SnSi2 (I-4m2) was studied in PET-OMAD-S (machine-learned potential) (remark: without LO-TO splitting), where its highest Γ-point phonon frequency equals 435 cm^-1. Cu₂MgGeSe₄ (I-42m) (+3% uniaxial strain along [001]) was studied in MVS, where its theoretical direct gap E_g,dir equals 0.949 eV. RbCsHOCl (P1) (+0.75% biaxial strain in the (001) plane) was studied in r²SCAN+D3(BJ), where its volume equals 26.9 A^3/atom. Within PET-OMAD-S (machine-learned potential), ordered Si₀.₅Ge₀.₁₂₅Sn₀.₃₇₅ (R3m) is found to have a volume of 25.2 A^3/atom. Within PBEsol, ordered ZnSe₀.₂₅Te₀.₇₅ (Cmmm) is found to have a volume of 21.6 A^3/atom. Within LAK, Ba2Sc2O5 (P4/mmm) (at 3 GPa) is found to have a volume of 15.8 A^3/atom. AgCa (Cmcm) (on the lattice of YAg) was studied in PBEsol, where its frequency of the lowest Γ-point optical mode (negative values denote imaginary frequencies) equals 84.96 cm^-1. Within WC, Cu₄PdHf (F-43m) is found to have a D(E) averaged from about 0.2 eV below to about 0.2 eV above E_F of 0.479 states/eV per atom. Fr4CuBr3 (Cmmm) was studied in PBEsol, where its polycrystalline transverse sound velocity equals 0.981 km s⁻¹ and its elastic Debye temperature θ_D equals 89.20 K. TiLuSbO₆ (P312) (on the lattice of LuHfSbO6) was studied in HISS, where its theoretical direct gap E_g,dir equals 4.996 eV. ZnCd₄STe₄ (R3m) was studied in HSE06, where its theoretical direct gap E_g,dir equals 1.171 eV. ZrMgO₃ (R-3c) was studied in r²SCAN+D3(BJ), where its ΔE_f equals -3.32 eV/atom. Mo₄NbZr (P-3m1) was studied in HSE06, where its theoretical band gap E_g equals 0.00 eV. ScInS2 (R3m) was studied in B3PW91, where its theoretical band gap E_g equals 1.04 eV. ordered Sn₀.₅Ge₀.₅ (P-3m1) was studied in WC+SOC, where its D(E) averaged from about 0.2 eV below to about 0.2 eV above E_F equals 0.234 states/eV per atom and its average electron speed at the Fermi level equals 4.291 10⁵ m/s. Within rev-vdW-DF2, Hf2Ge (I4/mcm) (-3% biaxial strain in the (001) plane) is found to have a volume of 18.6 A^3/atom. Within r2SCAN, Co₅Si (P2/m) is found to have a unit cell dimension a of 3.565 angstrom, a unit cell dimension b of 3.572 angstrom, a c-axis lattice parameter of 5.418 angstrom, a density of 8.226 g/cm3, a nearest-neighbor distance averaged over all atoms of 2.456 angstrom and an average nearest-neighbor distance around Si (CN = 12) of 2.492 angstrom. Ta₃ZrY₄As₄ (C2/m) was studied in r2SCAN, where its theoretical band gap E_g equals 0.00 eV. Within r²SCAN0, ZnSrAsI (R-3m) (on the lattice of CaZnAsI) is found to have a theoretical direct gap E_g,dir of 2.369 eV. GeS₂ (P4₂/nmc) (+1.2% shear strain between [100] and [001]) was studied in rev-vdW-DF2, where its theoretical direct gap E_g,dir equals 1.046 eV. Within LDA, Ca₂AsPS₆ (R3) (+1% biaxial strain in the (0001) plane, other dimensions held) is found to have an E(ε) − E(0) of 1.505 meV/atom and an average in-plane stress (tensile positive) of 1.032 GPa. MgSiO₃ post-perovskite (Cmcm) (+1% uniaxial strain along [010]) was studied in SCAN+rVV10, where its E(ε) − E(0) equals 0.934 meV/atom and its applied uniaxial stress (σ > 0 for tension) equals 4.185 GPa. Li2GeSe3 (Imm2) (+2% biaxial strain in the (001) plane) was studied in HSE06, where its longest Se bond length in the first coordination shell equals 2.643 angstrom and its out-of-plane strain normal to (001) equals -2.228 %. alpha-O (C2/m) was studied in HSE06+D3(BJ), where its volume equals 18.7 A^3/atom. CuBC₄N₄ (P-43m) (+2.4% biaxial strain in the (111) plane) was studied in N12, where its E(ε) − E(0) equals 3.597 meV/atom and its average in-plane stress (tensile positive) equals 1.719 GPa. Within PET-OMat-S (machine-learned potential), AlGa₃N₃As (P3m1) (+3.6% shear strain between [1-100] and [11-20]) is found to have a frequency of the lowest Γ-point optical mode (negative values denote imaginary frequencies) of 64.02 cm^-1. WTiB₂ (Amm2) was studied in r²SCAN+rVV10, where its ΔE_f equals -0.84 eV/atom. GaAl₂CuLa (I4mm) was studied in rMS-RPBEl, where its ΔE_f equals -0.57 eV/atom. Within LDA (VWN), ZrTaSi₄ (Cm) is found to have a D(E) averaged from about 0.2 eV below to about 0.2 eV above E_F of 0.473 states/eV per atom. NiIrZrCd (F-43m) was studied in PBEsol, where its D(E) averaged from about 0.2 eV below to about 0.2 eV above E_F equals 0.628 states/eV per atom, its average electron speed at the Fermi level equals 4.425 10⁵ m/s, its c11 equals 172.5 GPa, its c12 equals 181.5 GPa and its c44 equals 78.13 GPa. Al5SbAs4 (Immm) was studied in r2SCAN, where its theoretical band gap E_g equals 0.00 eV. rocksalt SnSe (Fm-3m) was studied in r2SCAN, where its volume equals 27.2 A^3/atom. As measured, it has a volume of 27.27 Å³/atom (diffraction).